DFT results

- NiLiO6I (No. 149): PBEsol+U cell volume per atom 10.8 Å³/atom
- SnHgAgLiS3Te (No. 9): PET-OMat-S (machine-learned potential) cell volume per atom 26.7 Å³/atom
- Ni7Si (No. 187): PET-OMat-S (machine-learned potential) elastic stiffness constant C44 49.77 GPa, Voigt-Reuss-Hill Poisson ratio ν_VRH 0.350, longitudinal sound velocity v_l (polycrystalline) 5.936 km s⁻¹, shear sound speed (polycrystalline) 2.848 km s⁻¹, Debye temperature Θ_D from the average sound velocity 432.3 K
- C16H11N3 (P-1), at 1 GPa: r2SCAN+D3(BJ) cell volume per atom 8.9 Å³/atom [experimental value: C16H11N3 (P-1) at ambient pressure: volume 9.89 Å³/atom (293 K, diffraction)]
- InCdCsCl6 (No. 149): PET-MAD-S 1.6+D3(BJ) (machine-learned potential) lowest ω_opt(Γ) (< 0 if imaginary) 44.71 cm^-1
- CrTaTi4Si4 (No. 156): GGA-PBEsol density 5.415 g/cm^3, nearest-neighbor distance averaged over all atoms 2.439 angstrom, unit-cell edge length a 3.294 angstrom, cell parameter along the c axis 17.52 angstrom, average nearest-neighbor distance at the 6-coordinate Si site 2.480 angstrom
- TaHfVS6 (No. 146): r2SCAN+D3(BJ) magnetic moment per atom 0.22 μ_B/atom
- Ni2Pt3Fe (No. 2), C2/m ordering: PBEsol+DMFT long-time d-shell moment in the paramagnet (maximum over sites) 2.787 Bohr magnetons, maximum equal-time d-shell moment 2.958 Bohr magnetons
- PdMnP (No. 129), same cell size and shape as MnNiP: GGA-PBEsol nearest-neighbor distance averaged over all atoms 2.139 angstrom, average nearest-neighbor distance at the 8-coordinate Pd site 2.372 angstrom
- SnNa2Cl4 (No. 65), same cell size and shape as Na2SnBr4: HSE calculated band gap 3.68 eV
- MnAu4Mg3 (I4/mmm), +0.75% biaxial strain in the (001) plane: GGA-PBEsol strain along the (001) plane normal -0.959 %
- Ti3C2As (No. 194), (10-10) in-plane biaxial strain of -3%: r²SCAN DOS near E_F (about ±0.4 eV) 0.356 states/eV per atom, strain energy per atom 23.88 meV/atom, mean in-plane stress (negative in compression) -11.76 GPa
- Al5Ni4Ta (No. 123): MACE-MPA-0 (machine-learned potential) elastic stiffness constant C44 120.9 GPa, Voigt-Reuss-Hill Poisson ratio ν_VRH 0.307, longitudinal sound velocity v_l (polycrystalline) 6.245 km s⁻¹, shear sound speed (polycrystalline) 3.292 km s⁻¹, Debye temperature Θ_D from the average sound velocity 467.6 K
- Fe2Sr3O4I2 (No. 139): r2SCAN+rVV10 enthalpy of formation -2.24 eV atom⁻¹
- HgZn2S2Te (No. 8): GGA-PBEsol CBM effective mass 0.07 mₑ
- MnPd3PtNi3 (P-4m2): PET-OMat-S (machine-learned potential) enthalpy of formation -0.07 eV atom⁻¹
- Al2CuCo2IrMn2 (No. 23): PBEsol+DMFT long-time d-shell moment in the paramagnet (maximum over sites) 3.354 Bohr magnetons, maximum equal-time d-shell moment 3.547 Bohr magnetons
- SrRbCl3 (No. 148): GGA-PBEsol CBM effective mass 0.44 mₑ
- SnNiBaGe2 (No. 107): rMS-RPBEl DOS near E_F (about ±0.2 eV) 0.375 states/eV per atom
- GaMo3C2 (No. 194): GGA-PBEsol DOS near E_F (about ±0.4 eV) 0.658 states/eV per atom, Hill shear modulus 115.2 GPa, Hill-averaged Young's modulus 297.6 GPa, elastic stiffness constant C11 390.5 GPa, elastic stiffness constant C12 170.9 GPa, elastic stiffness constant C13 166.8 GPa
- Ti2Tl2O7 (No. 12): mBJ directionally averaged hole effective mass (harmonic mean) 1.706 mₑ
- Al4Cu5Pt (No. 156): r²SCAN density 7.625 g/cm^3, nearest-neighbor distance averaged over all atoms 2.568 angstrom, unit-cell edge length a 2.719 angstrom, cell parameter along the c axis 21.12 angstrom, average nearest-neighbor distance at the 12-coordinate Pt site 2.696 angstrom
- Ga3InP2Sb2 (No. 35), Cmm2 ordering: GGA-PBEsol cell volume per atom 25.4 Å³/atom
- PbAg4 (No. 12): GGA-PBEsol enthalpy of formation 0.07 eV atom⁻¹
- potassium sodium niobate (No. 38): GGA-PBEsol enthalpy of formation -2.62 eV atom⁻¹
- C2H5O3Re (No. 14), 3 GPa: SCAN calculated E_g^dir 3.901 eV
- Cd7S5Se2 (C2/m): MACE-MPA-0 (machine-learned potential) lowest ω_opt(Γ) (< 0 if imaginary) 30.83 cm^-1
- Ge6SnSi3C6 (Pm), +2% biaxial strain in the (001) plane, other dimensions held: r²SCAN calculated E_g^dir 0.442 eV
- Ti4SrBa5O14 (No. 38), 4.5 GPa: r²SCAN unit-cell edge length a 5.593 angstrom, b 5.593 angstrom, cell parameter along the c axis 20.93 angstrom, density 6.034 g/cm^3, nearest-neighbor distance averaged over all atoms 2.144 angstrom, shortest Ba nearest-neighbour distance 2.619 angstrom
- Al3NiRhPt (No. 99): GGA-PBEsol lowest ω_opt(Γ) (< 0 if imaginary) 81.23 cm^-1
- NiBaBr6 (No. 166): DFT-LDA DOS near E_F (about ±0.2 eV) 0.471 states/eV per atom
- GaAu2PtSc4 (No. 166), same cell size and shape as Sc4PtCu2Ga: r²SCAN DOS near E_F (about ±0.2 eV) 0.579 states/eV per atom, Hill shear modulus 48.93 GPa, Hill-averaged Young's modulus 132.7 GPa, elastic stiffness constant C11 231.3 GPa, elastic stiffness constant C12 126.8 GPa, elastic stiffness constant C13 101.4 GPa